First-principles data

We ran GGA-PBE on rhombohedral Li$_{3}$CuNi$_{3}$O$_{8}$ (space group R-3m, rhombohedral) and found that its formation energy is -1.10 eV/atom. We ran DFT-LDA on CsBa2PI2 (space group P-6m2) (+3.38% shear strain between [0001] and [11-20]) and found that its hole mass (harmonic mean over directions) is 2.319 m_e, its energy relative to the unstrained cell is 2.341 meV/atom and its shear stress is 0.544 GPa. When hexagonal LiNbO$_{2}$ (lithium niobite) (space group P6$_{3}$/mmc, hexagonal) is calculated with SevenNet-l3i5 (machine-learned potential), the volume is 9.9 Å³/atom. Measurements on LiNbO2 (P63/mmc) find a volume of 9.66 Å³/atom (diffraction). When marcasite-type RuP2 (space group Pnnm) (+1.5% biaxial strain in the (100) plane) is calculated with CHGNet 0.3.0 (machine-learned potential) (remark: doubtful: it relaxed to a cell whose proportions differ from the given one's by over 8%; without LO-TO splitting), the highest zone-center phonon is 247 cm-1. We ran GGA-PBE on trigonal Ti$_{3}$Ta$_{3}$Al$_{2}$C$_{4}$ (space group P-3m1, trigonal) (+2.4% (0001) biaxial strain) and found that its volume is 13.5 Å³/atom. When Cd2Zn3O5 (space group I-4m2) is calculated with r²SCAN (remark: doubtful: it includes the strain energy of another functional's geometry), the formation energy is -1.44 eV/atom. We ran DFT-LDA on YLuAl2O6 (space group I-42m) (on the lattice of LaLuAl2O6) and found that its mean distance to the nearest neighbour is 1.970 Å and its mean distance from the Y site to its 12 nearest neighbours is 2.631 Å. When tetragonal PbGeSi$_{14}$ (space group P-42m, tetragonal) is calculated with PET-OMAD-S (machine-learned potential), the lowest optical phonon at the zone centre (negative if imaginary) is 58.13 cm⁻¹. We ran DFT-LDA on rhombohedral ScNbPSe$_{2}$ (space group R3m, rhombohedral) and found that its density of states within about 0.2 eV of the Fermi level is 0.426 states/eV per atom. We ran GGA-PBE on isoferroplatinum (Pt$_{3}$Fe) (remark: not the ground state) and found that its magnetic moment is 1.09 μB/atom. Experiment gives Pt3Fe (disordered fcc, Fm-3m) a saturation moment per atom of 1 μB (disordered by cold working, low temperature). When WMo3S8 (space group Cm) (-1% uniaxial strain along [010]) is calculated with r2SCAN+rVV10, the calculated smallest direct gap is 1.641 eV. We ran r²SCAN on monoclinic Ta$_{6}$C$_{5}$ (space group C2/m, monoclinic) (constrained to the W$_{6}$C$_{5}$ lattice) and found that its mean distance to the nearest neighbour is 2.122 Å and its mean distance from the Ta site to its 5 nearest neighbours is 2.152 Å. We ran HSE06@PBE on B3 silver bromide (+1% (001) biaxial strain) and found that its calculated smallest direct gap is 2.393 eV. In the lab, unstrained AgBr (phase not stated) shows a smallest direct gap of 4.44 eV (4.2 K, exciton peak plus binding energy, optical absorption). When HfNbO4 (space group I41/amd) (+0.75% biaxial strain in the (100) plane) is calculated with GGA-PBE, the calculated band gap is 0.00 eV. We ran MACE-MPA-0 (machine-learned potential) on monoclinic ordered Sn$_{0.5}$Ge$_{1.5}$SiN$_{4}$ (space group Pm, monoclinic) (ε_[100] = +0.75%, uniaxial) and found that its energy relative to the unstrained cell is 0.280 meV/atom and its uniaxial stress, positive in tension is 1.026 GPa. We ran r²SCAN on tetragonal ordered SrZr$_{0.5}$Hf$_{0.5}$O$_{3}$ (space group P4/mmm, tetragonal) (pressure: 8 GPa) and found that its change in volume is -4.132 %. When GeMoCSn (space group P3m1) is calculated with GGA-PBE, the volume is 18.7 Å³/atom. We ran PET-OMAD-S (machine-learned potential) on tetragonal ordered Mg$_{0.2}$Cd$_{0.8}$S$_{0.8}$Se$_{0.2}$ (space group I-4m2, tetragonal) and found that its formation energy is -0.77 eV/atom. We ran GFN1-xTB (tight binding) on In2Ga3N5 (space group C2) and found that its shear modulus (Hill average) is 42.57 GPa, its Young's modulus (Hill average) is 110.4 GPa, its Poisson's ratio (Hill average) is 0.297, its Vickers hardness (empirical estimate) is 6.429 GPa, its longitudinal speed of sound in a polycrystal is 5.007 km/s and its transverse speed of sound in a polycrystal is 2.692 km/s. We ran r²SCAN on tetragonal Cs$_{2}$NaYCl$_{6}$ (cesium sodium yttrium chloride) (space group P4/mmm, tetragonal) (ordering with P4/mmm symmetry, 33% of pairs unlike) and found that its calculated band gap is 2.95 eV. When rhombohedral TlGaTe$_{2}$ (thallium gallium telluride) (space group R-3m, rhombohedral) is calculated with revPBE+D3, the density of states within about 0.2 eV of the Fermi level is 0.336 states/eV per atom. When tetragonal ZrSi$_{3}$O$_{8}$ (space group P-4m2, tetragonal) is calculated with GGA-PBEsol (remark: doubtful), the hole mass (harmonic mean over directions) is 1.861 m_e. We ran MACE-MPA-0 (machine-learned potential) on tetragonal Co$_{2}$Pt$_{3}$Si$_{10}$ (space group I4/mmm, tetragonal) (remark: without LO-TO splitting) and found that its highest zone-center phonon is 339 cm-1. When trigonal Au$_{2}$CuIn (space group P3m1, trigonal) is calculated with SevenNet-l3i5 (machine-learned potential) (remark: without LO-TO splitting), the highest zone-center phonon is 191 cm-1. When Ba2Mn2Sb3Bi (space group I4mm) (+3% biaxial strain in the (001) plane, other dimensions held) is calculated with GGA-PBE, the mean distance to the nearest neighbour is 3.126 Å, the shortest distance from Sb to its first shell of neighbours is 2.775 Å and the longest distance from Sb to its first shell of neighbours is 3.651 Å. When trigonal ordered Ge$_{0.5}$Si$_{2}$Sn$_{0.5}$C$_{2}$ (space group P3m1, trigonal) (pressure: 4 GPa) is calculated with r2SCAN+rVV10, the volume is 12.7 Å³/atom. We ran GGA-PBE on tetragonal ordered Zn$_{2}$Ge$_{0.5}$Si$_{0.5}$O$_{4}$ (space group I-4, tetragonal) (ε_[110] = +2%, uniaxial) and found that its energy relative to the unstrained cell is 1.789 meV/atom and its uniaxial stress, positive in tension is 2.401 GPa. When spinel cobalt rhodite (ε$_{biax}$ = +2% in the (001) plane, all other strains zero) is calculated with r²SCAN, the largest spin moment on one atom is 2.581 μB and the mean in-plane stress, positive in tension is 8.029 GPa. Measurements on CoRh2O4 (Fd-3m) find an ordered moment of 3.11 μB (for Co, at 4 K, by neutron diffraction, on a powder). When cubic NbC (niobium carbide) (space group Fm-3m, cubic) (constrained to the ZrC lattice) is calculated with r²SCAN, the density of states at the Fermi level is 0.436 states/eV per atom and the mean Fermi velocity is 7.262 10⁵ m/s. When tetragonal CoNi$_{2}$Si$_{6}$ (space group I4/mmm, tetragonal) (ε$_{biax}$ = +1% in the (110) plane, all other strains zero) is calculated with GGA-PBE, the density of states within about 0.2 eV of the Fermi level is 0.171 states/eV per atom, the energy relative to the unstrained cell is 2.603 meV/atom and the mean in-plane stress, positive in tension is 3.153 GPa. When GaInAsSb (space group Pmm2) (-1% uniaxial strain along [010]) is calculated with PET-OMat-S (machine-learned potential), the lowest optical phonon at the zone centre (negative if imaginary) is 49.49 cm⁻¹. When cubic FeIrMn$_{2}$ (space group Fm-3m, cubic) is calculated with GGA-PBE, the density of states within about 0.2 eV of the Fermi level is 0.949 states/eV per atom, the mean Fermi velocity is 2.989 10⁵ m/s, the spin polarisation near the Fermi level is 78.72 % and the largest spin moment on one atom is 2.669 μB.